DFT results

Compound & Symmetry & Case & measured & Theory & Remark & Result \\
\hline
Cs$_{2}$NiBrCl$_{5}$ & I4mm & substitutional I impurity at the Cl site (ICl) (site 1 of 2), 5% I substitution & - & GGA-PBEsol & - & calculated max. energy gap near E$_{F}$ 0.220 eV; calculated HOMO-LUMO gap 0.220 eV \\
W2SSe3 & Pmm2 & neutral S vacancy, 24-atom cell & - & r²SCAN+D3(BJ) & - & calculated max. energy gap near E$_{F}$ 0.424 eV; calculated HOMO-LUMO gap 0.424 eV \\
MgSiO3 post-perovskite & Cmcm & - & MgSiO3 (enstatite, Pbca): band gap 8.8 eV (300 K, normal-incidence specular reflectance) & HSEsol & - & calculated max. energy gap near E$_{F}$ 7.296 eV; calculated HOMO-LUMO gap 7.296 eV \\
SrMg2Ti2O7 & Imm2 & neutral Mg-on-Ti antisite, 24-atom cell & - & DD-r²SCANH & - & calculated max. energy gap near E$_{F}$ 1.743 eV; calculated HOMO-LUMO gap 0.000 eV; total spin magnetic moment of the cell 2 μ_B; max. atomic spin moment m$_{s}$ 0.795 μ_B \\
SiSTe & P-1 & substitutional Al impurity at the Si site (AlSi), 1/12 substitution & - & HSE06+D3(BJ) & - & calculated max. energy gap near E$_{F}$ 1.515 eV; max. atomic spin moment m$_{s}$ 0.249 μ_B \\
wolframite-type ScTaO$_{4}$ & P2/c & substitutional Li impurity at the Sc site (LiSc), 1/4 substitution & - & HSE & - & calculated max. energy gap near E$_{F}$ 3.269 eV; calculated HOMO-LUMO gap 1.843 eV; max. atomic spin moment m$_{s}$ 0.714 μ_B \\
AgAlS$_{2}$ & P3m1 & substitutional Na impurity at the Ag site (NaAg), 11.1% Na substitution & undoped AgAlS2 (chalcopyrite, I-42d): band gap 3.13 eV & HSE & - & calculated max. energy gap near E$_{F}$ 2.868 eV; calculated HOMO-LUMO gap 2.868 eV \\
LaNiO$_{6}$At & P312 & substitutional Ba impurity at the La site (BaLa), 1/6 substitution & - & SOGGA & - & calculated max. energy gap near E$_{F}$ 0.369 eV; calculated HOMO-LUMO gap 0.000 eV \\
gurimite (Ba$_{3}$V$_{2}$O$_{8}$) & - & substitutional Ti impurity at the vanadium site ($\mathrm{Ti_{V}}$), 1/4 substitution & undoped Ba3V2O8 (R-3m): band gap 3.8 eV (powder, diffuse reflectance) & DD-r²SCANH & doubtful: the cells may differ in a second way, such as a distortion that only some of them made, so their differences needn't come from the stated change & calculated max. energy gap near E$_{F}$ 4.774 eV \\
Li$_{4}$NbFe$_{3}$O$_{12}$ & P2 & substitutional Ru impurity at the Fe site (RuFe) (site 2 of 3), 1/6 substitution & - & HSEsol & not the ground state & calculated max. energy gap near E$_{F}$ 1.115 eV; calculated HOMO-LUMO gap 1.115 eV; total spin magnetic moment of the cell 18 μ_B; max. atomic spin moment m$_{s}$ 2.702 μ_B \\
Cs3GeF7 & P4/mbm & K substituting for Cs (10-fold site), 16.7% K & - & HSE & - & calculated max. energy gap near E$_{F}$ 6.803 eV; calculated HOMO-LUMO gap 6.803 eV \\
KMgCuS$_{2}$ & P2/c & neutral Mg vacancy defect (VMg), 40 atoms per supercell & - & RS-DDH & doubtful: a hybrid seldom loses a moment, so this one has probably kept a false state from its start & calculated max. energy gap near E$_{F}$ 2.659 eV; calculated HOMO-LUMO gap 1.249 eV; total spin magnetic moment of the cell 0.000 μ_B; max. atomic spin moment m$_{s}$ 0.411 μ_B \\